Calculated properties

formula & space group & method & remark & result & experimental value \\
\hline
Ba2ZnSi2O7 & C2/c & G0W0 with the Bethe-Salpeter equation (from r2SCAN) & estimated for the indirect exciton, with the direct one at 6.46 eV & computed E$_g$^opt (G0W0+BSE) 6.30 eV & - \\
Al$_3$YO$_6$ & C2/c & G0W0 with the Bethe-Salpeter equation (from r2SCAN) & estimated for the indirect exciton, with the direct one at 6.96 eV & computed E$_g$^opt (G0W0+BSE) 6.66 eV & - \\
MgB$_2$O$_4$ (magnesium metaborate) & I$\bar{4}$ & G0W0 with the Bethe-Salpeter equation (from r2SCAN) & estimated for the indirect exciton, with the direct one at 9.81 eV & computed E$_g$^opt (G0W0+BSE) 9.51 eV & - \\
La2MoO6 & I-42m & G0W0 with the Bethe-Salpeter equation (from r2SCAN) & estimated for the indirect exciton, with the direct one at 4.66 eV & computed E$_g$^opt (G0W0+BSE) 4.43 eV & band gap = 3.65 eV (powder, absorption edge from reflection spectrum) \\
C$_{18}$H$_{10}$O$_3$NSF$_5$ & P2$_1$ & G0W0 with the Bethe-Salpeter equation (from r2SCAN) & - & computed E$_g$^opt (G0W0+BSE) 4.42 eV; lowest zero-momentum exciton energy E$_X$ (G0W0/BSE) 4.47 eV; computed excitonic binding energy entering the optical bandgap 1.36 eV; E$_b$ (lowest singlet exciton, G0W0 QP levels) 1.36 eV & - \\
wurtz-stannite GaCd$_2$AgS$_4$ & - & G0W0 with the Wannier-Mott model (from r2SCAN) & with the binding by the Wannier-Mott model & computed E$_g$^opt (G0W0+BSE) 2.39 eV; lowest zero-momentum exciton energy E$_X$ (G0W0/BSE) 2.39 eV & optical gap = 2.15 eV (orthorhombic, 300 K) \\
HfZrO$_4$ (HZO) & P2$_1$ & G0W0 with the Bethe-Salpeter equation (from r2SCAN) & estimated for the indirect exciton, with the direct one at 5.67 eV & computed E$_g$^opt (G0W0+BSE) 5.47 eV & - \\